Calculated properties

AsSeI (No. 12) was studied in derived from diffusion Monte Carlo on cohesion (with LDA's fixed nodes, against r2SCAN), where its DMC lowering of the cohesive energy equals 0.05 eV atom⁻¹.
TlIrNa2 (No. 225) was studied in DFT (r2SCAN), where its V/N equals 20.1 Å³/atom.
ScPt2Be3 (P6/mmm) was studied in DFT (r2SCAN), where its ΔE_f equals -0.79 eV atom⁻¹.
Al2MgSe4 (No. 160) was studied in HSEsol, where its V/N equals 23.1 Å³/atom.
LiHC2O4·H2O (No. 1) was studied in hybrid DFT (HSE06), where its calculated VBM–CBM gap equals 5.12 eV.
Within hybrid DFT (HSE06), MgZnS2 (P-4m2) is found to have a calculated VBM–CBM gap of 3.76 eV.
Within DFT (r2SCAN), Cr2LiSbO6 (No. 31) is found to have a highest magnetic moment on any atom of 2.40 Bohr magnetons, a saturation magnetization of 0.00 T and an energy of the lowest non-ferromagnetic order relative to the ferromagnetic state of -21.1 meV per magnetic atom.
FeMn3U2Ge4 (No. 129) was studied in DFT (r2SCAN) (remark: the magnetic order is undecided), where its highest magnetic moment on any atom equals 3.59 Bohr magnetons, its saturation magnetization equals 0.56 T, its magnitude of the spin polarization at the Fermi level equals 33 % and its energy of the lowest non-ferromagnetic order relative to the ferromagnetic state equals -62 meV per magnetic atom.
Y3K3Sb4 (No. 220) was studied in DFT (r2SCAN), where its total magnetic moment per atom equals 0.00 μB/atom.
Within PBEsol+DMFT at 600 K, paramagnetic, ThCu2Ba2O6 (No. 139) (double counting: following, kelvin: 600) is found to have a maximum persistent local magnetic moment along one axis in the paramagnetic state (DMFT) of 0.9 Bohr magnetons and a maximum instantaneous local moment along a single axis (DMFT) of 0.95 Bohr magnetons.
AgMnTe2 (Pna21) was studied in DFT (r2SCAN), where its highest magnetic moment on any atom equals 4.15 Bohr magnetons, its saturation magnetization equals 0.38 T, its magnitude of the spin polarization at the Fermi level equals 100 % and its energy of the lowest non-ferromagnetic order relative to the ferromagnetic state equals 74 meV per magnetic atom.
CsCuF5 (Cmc21) was studied in DFT (r2SCAN), where its total magnetic moment per atom equals 0.14 μB/atom.
As measured, Sn2Rb2O3 (R-3m) has a volume of 23.07 Å³/atom (diffraction). Within DFT-PBE, Sn2Rb2O3 (No. 199) is found to have a V/N of 24.5 Å³/atom.
Within DFT-PBE, GaTi5 (No. 187) is found to have a total magnetic moment per atom of 0.00 μB/atom.
When MnTe (NiAs type, P63/mmc) is measured, the ordered moment is 5 μB (for Mn). Within hybrid DFT (HSE06), MnTe (P4/nmm) is found to have a highest magnetic moment on any atom of 4.45 Bohr magnetons, a saturation magnetization of 0.00 T and an energy of the lowest non-ferromagnetic order relative to the ferromagnetic state of -216 meV per magnetic atom.
ZnGd2Sb4 (No. 115) was studied in DFT (r2SCAN), where its highest magnetic moment on any atom equals 7.09 Bohr magnetons, its saturation magnetization equals 0.00 T, its magnitude of the spin polarization at the Fermi level equals 0.0 % and its energy of the lowest non-ferromagnetic order relative to the ferromagnetic state equals -6 meV per magnetic atom.
Within r2SCAN+rVV10, Os2La2S (No. 194) is found to have a density of 9.28 g/cc, an E_hull (compound itself excluded from the hull) of 53 meV atom⁻¹, a cohesive energy of the solid of 6.67 eV atom⁻¹ and a DOS(E_F) of 0.90 per eV per atom.
Within phonons alone in r2SCAN, at 300 K, L21 GaVRu2 is found to have a r2SCAN electron mean free path at 300 K of 19.3 nm.
Within DFT-PBE, CuCsO (No. 139) is found to have a calculated VBM–CBM gap of 1.07 eV.
Within DD-r2SCANH, BePO3F (P3m1) is found to have a calculated VBM–CBM gap of 12.32 eV.
Within r2SCAN+rVV10, Cs2TaOI5 (I4mm) is found to have a ΔE_f of -1.45 eV atom⁻¹.
Experimentally, TlF (Pbcm) has a volume of 21.68 Å³/atom (diffraction). Within HSEsol, TlF-II is found to have a V/N of 21.5 Å³/atom.
Within DFT (r2SCAN), Al8Mn4Sr (No. 139) is found to have a ΔE_f of -0.26 eV atom⁻¹.
Within DFT (r2SCAN), Ni2K5O6 (No. 71) is found to have a calculated minimum direct band gap of 0.33 eV.
TiH (No. 129) was studied in DFT (r2SCAN), where its density equals 4.10 g/cc, its cohesive energy of the solid equals 3.86 eV atom⁻¹ and its DOS(E_F) equals 0.62 per eV per atom.
Within r2SCAN+rVV10, InSc2Cl3F4 (No. 71) is found to have a density of 2.83 g/cc, an E_hull (compound itself excluded from the hull) of 23 meV atom⁻¹ and a cohesive energy of the solid of 4.99 eV atom⁻¹.
Within DFT-PBE, Tl2PdCl6 (Fm-3m) is found to have a density of 4.77 g/cc, an E_hull (compound itself excluded from the hull) of -20 meV atom⁻¹ and a cohesive energy of the solid of 2.58 eV atom⁻¹.
GaMg2BiS5 (No. 156) was studied in DFT (r2SCAN), where its density equals 4.14 g/cc, its E_hull (compound itself excluded from the hull) equals 37 meV atom⁻¹ and its cohesive energy of the solid equals 3.65 eV atom⁻¹.
Within DFT (r2SCAN), CoK3O4 (No. 121) is found to have a ΔE_f of -1.35 eV atom⁻¹.
Within DFT-PBE, Sc2BeMgO5 (No. 10) is found to have a density of 3.43 g/cc, an E_hull (compound itself excluded from the hull) of 58 meV atom⁻¹ and a cohesive energy of the solid of 6.35 eV atom⁻¹.
Within DFT (r2SCAN), Ca3SiH2 (No. 62) is found to have an ion-clamped dielectric constant (r²SCAN) of 10.36.
MgCa4Sb4 (No. 64) was studied in hybrid DFT (HSE06), where its calculated minimum direct band gap equals 0.51 eV.